Simulation summary

formula; space group; system; method; remark; highest phonon wavenumber at q = 0 (without LO–TO splitting) [cm^-1]; observed
TiCoAgAl; P4mm, #99; -3.6% equibiaxial strain in (001), other strain components zero; MACE-MPA-0 (machine-learned potential); without LO-TO splitting; 340; -
CsCl-type RbI; Pm-3m, #221; +2% equibiaxial strain in (001), other strain components zero; PET-MAD-S 1.6+D3(BJ) (machine-learned potential); without LO-TO splitting; 62; RbI (Fm-3m): highest zone-centre phonon = 76 cm⁻¹ (film, far-infrared transmission)
ZrGe2Si3N8; Pm; -; MACE-MPA-0 (machine-learned potential); without LO-TO splitting; 896; -
Ta2O5; Pbam, #55; -; DFT-PBEsol; without LO-TO splitting; 1011; -
NaAg2SbTe4; I-42m, #121; -; PET-OMAD-S (machine-learned potential); without LO-TO splitting; 179; -
B1 NaCl; -; -; r2SCAN+D3(BJ)-ATM; without LO-TO splitting; 183; NaCl (Fm-3m): highest zone-centre phonon = 164 cm⁻¹ (film, far-infrared transmission)
antifluorite Li2Se; -; -; PET-OMat-S+D3(BJ) (machine-learned potential); without LO-TO splitting; 373; -
BiSbSe3; -; atomically thin sheet, under an in-plane biaxial strain of +1%; MACE-MPA-0 (machine-learned potential); without LO-TO splitting; 212; -
ZnAlPS; R3m; -; DFT-PBEsol; without LO-TO splitting; 453; -
SrRu2As2; I4/mmm, #139; uniaxial strain ∥ [100]: -3%, transverse dimensions constant; SevenNet-0 (machine-learned potential); without LO-TO splitting; 225; -
Ge2Si; I-4m2; -; DFT-PBEsol; without LO-TO splitting; 401; -
NaCl-type CdS; -; -; DFT-PBEsol; without LO-TO splitting; 143; CdS (F-43m): highest zone-centre phonon = 246 cm⁻¹ (film, 4.1 nm, 100 K, in situ resonant Raman)